Simulation summary

| Crystal | Space group | System | Theory | Remark | Result | observed |
|---|---|---|---|---|---|---|
| Ta6WMo | Pmmm | - | PBEsol | - | average volume per atom 17.0 Å^3/atom | - |
| Ru₇Pb₃ | C2/m | - | PET-OMAD-S (machine-learned potential) | - | average volume per atom 16.1 Å^3/atom | - |
| NaLa2TaO6 | P21/c | +1.6% biaxial strain in the (100) plane | r²SCAN | - | E(ε) − E(0) 4.159 meV/atom; mean in-plane normal stress in the tension-positive convention 3.142 GPa | - |
| MgPt₈ | I4/mmm | - | GFN1-xTB (tight binding) | without LO-TO splitting | maximum zone-center phonon frequency (no LO-TO splitting) 184 1/cm | - |
| Nb₃ReS₆Se₂ | Imm2 | - | HSEsol | - | computed band gap 0.00 eV | - |
| SnTiSSe3 | Pm | - | r2SCAN+rVV10 | - | average volume per atom 23.8 Å^3/atom | - |
| K₂SnSeTe | P2₁/m | - | r²SCAN | - | average volume per atom 39.4 Å^3/atom | - |
| ordered ZnSn₀.₅Si₀.₅O₃ | R3 | - | SevenNet-l3i5 (machine-learned potential) | - | average volume per atom 10.2 Å^3/atom | - |
| LuNiIn₂ | Cmcm | - | SG4 | - | DOS within ~0.2 eV of E_F 0.422 states/eV per atom | - |
| Zr3Fe2Au | P4/mmm | - | PBEsol | - | DOS within ~0.2 eV of E_F 0.826 states/eV per atom; Hill shear modulus 47.94 GPa; E_VRH 130.7 GPa; single-crystal elastic constant C11 245.6 GPa; single-crystal elastic constant C12 89.11 GPa; single-crystal elastic constant C13 131.7 GPa | - |
| W₈Pt | I4/mmm | under 16 GPa pressure | GFN1-xTB (tight binding) | - | average volume per atom 16.3 Å^3/atom | - |
| thiourea (CH₄N₂S) | Pnma | under 4 GPa pressure | HSE06+D3 | - | unit-cell parameter a 6.725 Å; unit-cell parameter b 8.027 Å; lattice constant c 5.229 Å; volumetric mass density 1.791 g/cc; average nearest-neighbor distance ⟨d_NN⟩ 1.137 Å; shortest bond length from C to its first coordination sphere 1.324 Å | CH4N2S (Pnma): a = 7.657, b = 8.588, c = 5.485 Å (diffraction, on the paper's own axes) |
| Zr₂NiSi₃ | Fmmm | - | MACE-MPA-0 (machine-learned potential) | - | lowest q = 0 optical phonon frequency ν_opt (minus sign if imaginary) 63.82 1/cm | - |
| Pt₂Ga₅ | R3̄m | - | r²SCAN | - | volumetric mass density 9.871 g/cc; average nearest-neighbor distance ⟨d_NN⟩ 2.544 Å; unit-cell parameter a 4.071 Å; lattice constant c 25.98 Å; mean radius of the first coordination shell around the gallium site 2.742 Å | - |
| Ti₅Co₃ | P4/mmm | - | r²SCAN | - | DOS within ~0.2 eV of E_F 0.686 states/eV per atom; spin polarisation near the Fermi level 16.10 %; largest atomic spin magnetic moment 1.340 μ_B | - |
| cesium tetrachloromanganate(II) | I4/mmm | - | PBEsol | not the ground state | harmonic mean of the directional hole effective masses 0.601 m₀; Hill shear modulus 8.88 GPa; E_VRH 23.34 GPa; single-crystal elastic constant C11 39.02 GPa; single-crystal elastic constant C12 11.73 GPa; single-crystal elastic constant C13 12.32 GPa | - |